Calculated properties

At the rVV10, under hydrostatic pressure level, Mn3O4 [I41/amd] shows a bulk modulus of 123 GPa. When it is measured, the bulk modulus is 137 GPa (hausmannite, powder, isothermal, K' assumed 4, diamond anvil cell XRD).
According to AFQMC, under hydrostatic pressure, NaSi3BO8 [P-1] (on the r2SCAN structure) (remark: in a supercell of 26 atoms, carried to the infinite crystal by the RPA) has a bulk modulus of 65 GPa. Experimentally, it has a bulk modulus of 68.7 GPa (triclinic feldspar, B ordered in T1o, high-pressure powder X-ray diffraction).
According to rev-vdW-DF2, alpha-Cr2O3 has a bulk modulus of 214 GPa. When it is measured, the bulk modulus is 238 GPa (eskolaite (corundum), 298 K, isothermal, K' fixed at 4).
According to vdW-DF3-opt2, LiGaO2 [Pna21] has a bulk modulus of 91 GPa.